DFT results

compound & symmetry & system & functional & remark & highest zone-center phonon frequency [cm⁻¹] & expt. \\
\hline
La$_{3}$O$_{4}$Cl & P4/mmm, tetragonal & - & r2SCAN meta-GGA & without LO-TO splitting & 526 & - \\
Na$_{2}$Rb$_{2}$STe & P4mm, tetragonal & - & GGA-PBEsol & without LO-TO splitting & 200 & - \\
Be2SnGeP4 & I-4 & -0.5% biaxial strain in the (001) plane & r2SCAN meta-GGA & without LO-TO splitting & 600 & - \\
wurtzite CdTe & P6$_{3}$mc, hexagonal & - & r2SCAN meta-GGA & without LO-TO splitting & 142 & CdTe (F-43m): highest zone-centre phonon = 141 cm⁻¹ (Raman scattering) \\
Al$_{3}$GaAs$_{4}$ & R3m, rhombohedral & - & GGA-PBEsol & without LO-TO splitting & 376 & - \\
WIrO$_{5}$ & I4mm, tetragonal & - & GGA-PBEsol & without LO-TO splitting & 988 & - \\
FeO4 & I-42m & at 6 GPa & HSE06+D3 & without LO-TO splitting & 1054 & - \\
ZrBaO$_{3}$ & I4/mcm, tetragonal & ε$_{biax}$ = -1.5% in the (001) plane & r2SCAN meta-GGA & without LO-TO splitting & 814 & unstrained ZrBaO3 (cubic perovskite, Pm-3m): highest zone-centre phonon = 516 cm⁻¹ (single crystal, infrared reflectivity with Kramers-Kronig analysis) \\
PdIrTi$_{4}$ & P4/mmm, tetragonal & - & GGA-PBEsol & without LO-TO splitting & 335 & - \\
ZnHg$_{2}$Be$_{3}$S$_{6}$ & P3m1, trigonal & ε$_{biax}$ = -2.4% in the (0001) plane & GGA-PBEsol & without LO-TO splitting & 645 & - \\
Mo$_{2}$SSe$_{2}$Te & Pm, monoclinic & +2% (001) biaxial strain, out-of-plane dimension fixed & rVV10 & without LO-TO splitting & 365 & - \\
CuTi$_{4}$C$_{2}$Sb & P$\bar{6}$m2, hexagonal & - & GGA-PBEsol & without LO-TO splitting & 616 & - \\